Simulation summary

1. Sc2Co3Ir3B4 (Cmmm): HSE06 (remark: doubtful: it relaxed to a cell whose proportions differ from the given one's by over 8%) average volume per atom 11.5 Å^3/atom
2. Mo2GaC MAX phase (P63/mmc): HSE06 average volume per atom 13.1 Å^3/atom
3. AuInSn (P42/mmc): r2SCAN+D3(BJ)+SOC average volume per atom 23.8 Å^3/atom
4. ScBiO3 (Cc), -3% (001) biaxial strain: HSE06 average volume per atom 13.2 Å^3/atom; vs expt.: unstrained ScBiO3 (C2): volume = 13.73 Å³/atom (diffraction)
5. NiAs-type IrSn: PBEsol average volume per atom 19.2 Å^3/atom; vs expt.: volume = 19.05 Å³/atom (diffraction)
6. InGaTe2 (P3m1), -1.2% biaxial strain in the (0001) plane: r2SCAN+D3(BJ) average volume per atom 32.6 Å^3/atom
7. Cd4TaNbN6 (C2): vdW-DF3-opt1 average volume per atom 14.7 Å^3/atom
8. Ti5TaAu2 (P-4m2): LDA average volume per atom 15.8 Å^3/atom
9. Ba2Tl2O5 (Ima2), -2.4% (001) biaxial strain: PET-MAD-S 1.6 (machine-learned potential) average volume per atom 17.9 Å^3/atom; vs expt.: unstrained Ba2Tl2O5 (Pnma): volume = 18.17 Å³/atom (diffraction)
10. MgCu2SiOTe3 (Cm): PBEsol average volume per atom 21.8 Å^3/atom
11. ζ′-Au5Sn, under an applied pressure of 15 GPa: PBEsol average volume per atom 16.5 Å^3/atom; vs expt.: Au5Sn (R32) at ambient pressure: volume = 17.88 Å³/atom (diffraction)
12. body-centered cubic elemental tantalum, uniaxial strain ∥ [111]: +1.2%: AM05+SOC average volume per atom 17.7 Å^3/atom; vs expt.: unstrained Ta (Im-3m): volume = 18.01 Å³/atom (diffraction)
13. stannite Ag2CoSnS4: PET-OMat-S (machine-learned potential) (remark: not the ground state) average volume per atom 22.8 Å^3/atom
14. AsCl2Br (P1), under an applied pressure of 6 GPa: rVV10 average volume per atom 23.6 Å^3/atom
15. Pb2Sn2SeTe3 (R3m), -0.5% (0001) biaxial strain: PBEsol average volume per atom 30.8 Å^3/atom
16. InAl2PAs2 (Imm2): MS1 average volume per atom 24.0 Å^3/atom